Calculated properties

r2SCAN+D3(BJ) predicts that SrMgGa₄ [P6̄m2, No. 187] has a volume of 20.7 Å^3/atom. PBEsol gives Mg₂In₃ [R3̄m, No. 166] a volume of 23.5 Å^3/atom. PBEsol predicts that TiRuIrSn [Imm2] has a volume of 15.4 Å^3/atom. PBEsol gives Ge₃Si₅ [I4̄2m, No. 121] a volume of 20.9 Å^3/atom. As measured, Tm2Si2O7 (C2/m) has a volume of 12.69 Å³/atom (293 K, diffraction). r²SCAN predicts that C-type Tm₂Si₂O₇ (remark: not the ground state) has a volume of 12.7 Å^3/atom. MACE-MPA-0 (machine-learned potential) gives ZrScCo₄Al₂ [P4/mmm, No. 123] a volume of 13.7 Å^3/atom. MACE-MPA-0 (machine-learned potential) gives La₃Pt₃InSn₂ [Amm2, No. 38] a volume of 24.3 Å^3/atom. PBEsol predicts that TiNi2CuAl2 [Amm2] has a volume of 12.5 Å^3/atom. PBEsol gives Sc₂Al₃Ge₂ [C2/m, No. 12] a volume of 17.4 Å^3/atom. PBEsol gives Ga₂Al₃SbP₄ [Cm, No. 8] a volume of 21.8 Å^3/atom. MACE-MPA-0 (machine-learned potential) gives BaPb₃ [R3̄m, No. 166] a volume of 35.0 Å^3/atom. HSE06 gives Cs₂PtBi₂ [Cmcm, No. 63] a volume of 42.6 Å^3/atom. r²SCAN predicts that BaZn₂AlGe [C2, No. 5] has a volume of 21.8 Å^3/atom. PBEsol predicts that Cs₂TlAs [Amm2, No. 38] has a volume of 42.4 Å^3/atom. PET-OMat-S (machine-learned potential) gives Co₃PdPtNi₃ [Fmmm, No. 69] a volume of 12.1 Å^3/atom. r²SCAN predicts that Sr2SbBr [R-3m] has a volume of 37.1 Å^3/atom. PBEsol predicts that Hf₃Ta₄TiSi₄ [Amm2, No. 38] has a volume of 16.5 Å^3/atom. When Cs2NaCrF6 (R-3m) is measured, the volume is 16.88 Å³/atom (diffraction). PBEsol gives Cs₂NaCrF₆ [Fm3̄m, No. 225] a volume of 16.2 Å^3/atom. PET-OMat-S (machine-learned potential) gives BaCaAs₂ [P6̄2m, No. 189] a volume of 32.0 Å^3/atom. PBEsol gives Mg₂AgInSe₄ [Cm, No. 8] a volume of 26.6 Å^3/atom. MACE-MPA-0 (machine-learned potential) gives MnNi₃Se₆ [R3̄, No. 148] a volume of 18.3 Å^3/atom. PBEsol gives ZnInSn [F4̄3m, No. 216] a volume of 23.7 Å^3/atom. r²SCAN gives Ta₄W₃ [Cm, No. 8] a volume of 17.0 Å^3/atom. optB88-vdW predicts that RbTlIn₂Cl₄ [P2/m, No. 10] has a volume of 33.8 Å^3/atom.